Simulation summary

formula & symmetry & case & theory & remark & result & experiment \\
\hline
FrLuTe2 & P6_3/mmc, No. 194 & - & r²SCAN & - & mean electron mass 0.44 m_e & - \\
Ga3Al2P3Sb2 & Imm2, No. 44 & biaxially strained by -2% in the (001) plane & PET-OMat-S (machine-learned potential) & - & energy relative to the unstrained cell 6.088 meV/atom; mean in-plane stress, positive in tension -2.102 GPa & - \\
PdAuSn4 & P4/mmm, No. 123 & - & LDA & - & density of states within about 0.2 eV of the Fermi level 0.386 states/eV per atom & - \\
Al7P2As3Sb2 & R3m & - & PBEsol & - & volume 23.8 Å³/atom & - \\
BiPTe2S & P2/m, No. 10 & - & rVV10 & - & lowest optical phonon at the zone centre (negative if imaginary) -37.43 cm⁻¹ & - \\
Zn4SiGeO8 & F-43m, No. 216 & - & PBEsol & - & hole mass (harmonic mean over directions) 1.172 m_e; shear modulus (Hill average) 70.64 GPa; Young's modulus (Hill average) 189.0 GPa; highest zone-centre vibration of the computed cell 770.2 cm⁻¹; energy of mixing from Zn2GeO4 and Zn2SiO4 in the Fd-3m structure 3.434 meV/atom; Poisson's ratio (Hill average) 0.338 & - \\
Ti2Ag2InGa & P-6m2, No. 187 & - & PET-OMAD-S (machine-learned potential) & - & shear modulus (Hill average) 44.85 GPa; Young's modulus (Hill average) 118.2 GPa; elastic constant C11 193.2 GPa; elastic constant C12 100.0 GPa; elastic constant C13 60.54 GPa; elastic constant C33 156.7 GPa & - \\
BaMg2P2O8 & P-3 & - & PBEsol & - & static permittivity 9.0 & - \\
BaHfSb2O8 & P-3m1, No. 164 & - & PBEsol & - & mean electron mass 0.42 m_e & - \\
B20 RuGe & - & -3% [001] uniaxial strain, lateral dimensions fixed & r2SCAN0 & doubtful & calculated smallest direct gap 1.356 eV & unstrained RuGe (B20 cubic, P213): band gap = 0.15 eV (ceramic, electrical resistivity) \\
Ti3Ge2Si4 & C222, No. 21 & - & SevenNet-l3i5 (machine-learned potential) & without LO-TO splitting & top optical phonon 376 cm-1 & - \\
CaMoN2 & P6_3/mmc, No. 194 & - & SevenNet-0 (machine-learned potential) & - & elastic constant C44 121.8 GPa; Poisson's ratio (Hill average) 0.370; longitudinal speed of sound in a polycrystal 8.967 km/s; transverse speed of sound in a polycrystal 4.069 km/s; elastic Debye temperature 619.5 K & - \\
Sc2InAlN4 & C2/m, No. 12 & -2.4% [100] uniaxial strain, lateral dimensions fixed & BEEF-vdW & - & calculated smallest direct gap 2.011 eV & - \\
Ga2AlN3 & I-4m2, No. 119 & uniaxial [110] strain of +0.8% & PBEsol & without LO-TO splitting & top optical phonon 729 cm-1 & - \\
Cd4STe3 & P3m1, No. 156 & - & PBEsol & - & lowest optical phonon at the zone centre (negative if imaginary) 23.15 cm⁻¹ & - \\
MgZnO2 & Cmmm, No. 65 & under 3 GPa pressure & r²SCAN & - & lattice constant a 7.687 Å; lattice constant b 7.694 Å; lattice constant c 3.264 Å; density 4.186 g/cm³; mean distance to the nearest neighbour 1.932 Å; shortest distance from Zn to its first shell of neighbours 1.942 Å & - \\
CoSnGe & F-43m & - & HSE06 & - & calculated band gap 0.00 eV & - \\
CuPd & P3m1, No. 156 & using the RhPd cell parameters & PBEsol & - & calculated band gap 0.00 eV & unstrained CuPd (Pm-3m): band gap = 0 eV (metallic, no gap) \\
Ga4BAs5 & I-4m2, No. 119 & uniaxial [100] strain of -1% & GFN1-xTB (tight binding) & - & energy relative to the unstrained cell 0.668 meV/atom; uniaxial stress, positive in tension -1.007 GPa & - \\
Hg3Sb2AsP3 & P31m, No. 157 & - & rVV10 & - & density of states within about 0.4 eV of the Fermi level 0.157 states/eV per atom; shear modulus (Hill average) 8.44 GPa; Young's modulus (Hill average) 22.44 GPa; highest zone-centre vibration of the computed cell 351.9 cm⁻¹; energy of mixing from HgAsP and HgSbP in the P3m1 structure 3.816 meV/atom; Poisson's ratio (Hill average) 0.329 & - \\
Hf2NbC3 & P-3m1, No. 164 & uniaxial [0001] strain of +0.8% & MACE-MPA-0 (machine-learned potential) & - & energy relative to the unstrained cell 1.114 meV/atom; uniaxial stress, positive in tension 3.673 GPa & - \\
InGa5P3As3 & P3m1, No. 156 & - & PET-OMat-S (machine-learned potential) & - & volume 23.2 Å³/atom & - \\
Rb2CdZnF6 & Fm-3m & - & AM05 & - & mean electron mass 0.43 m_e & - \\
Ta2WCo & Fm-3m, No. 225 & - & HSE06 & - & density of states within about 0.2 eV of the Fermi level 0.442 states/eV per atom; spin polarisation near the Fermi level 47.46 %; shear modulus (Hill average) 108.8 GPa; Young's modulus (Hill average) 280.8 GPa; elastic constant C11 365.1 GPa; elastic constant C12 151.7 GPa & - \\